First-principles data

Task: estimate the r2SCANh result for Ca₂ZrO₄ in P4₁22, #91.
Answer: cell volume per atom 14.8 Å³ per atom

Task: estimate the r2SCAN+rVV10 result for MgGe₂Sb₂ in Cmcm, #63.
Answer: cell volume per atom 24.6 Å³ per atom

Q: What does r2SCAN give for Mg₂Ir₆B in Fm3̄m, #225?
A: The cell volume per atom is 13.9 Å³ per atom.

Q: What does r2SCAN give for Ruddlesden-Popper Sr₃Mo₂O₇?
A: The cell volume per atom is 13.6 Å³ per atom.

When HoCrO4 (I41/amd) is measured, the volume is 13.21 Å³/atom (diffraction).
Task: estimate the r2SCAN+U result for HoCrO₄ in I4₁/amd, #141.
Answer: cell volume per atom 12.9 Å³ per atom

Task: estimate the r2SCAN result for Pr₃As₂S in Immm, #71.
Answer: cell volume per atom 27.1 Å³ per atom

Task: estimate the r2SCAN+rVV10 result for 1T-GeTe₂.
Answer: cell volume per atom 28.4 Å³ per atom

As measured, Cs2TlMoF6 (Fm-3m) has a volume of 20.72 Å³/atom (diffraction).
Task: estimate the r2SCAN+U result for Cs2TlMoF6 in Fm-3m.
Answer: cell volume per atom 20.9 Å³ per atom

As measured, InI2 (Pnna) has a volume of 42.98 Å³/atom (diffraction).
Q: What does HSEsol give for InI₂ in Pnna, #52?
A: The cell volume per atom is 42.0 Å³ per atom.

Q: What does r2SCAN+rVV10 give for AgInGeS4 in I-4?
A: The cell volume per atom is 22.9 Å³ per atom.

In the lab, Zr3N4 (I-43d) shows a volume of 10.94 Å³/atom (diffraction).
Q: What does r2SCAN give for orthorhombic Zr₃N₄?
A: The cell volume per atom is 12.4 Å³ per atom.

Task: estimate the r2SCAN result for Ni9SiSb2 in P4/mmm.
Answer: cell volume per atom 11.8 Å³ per atom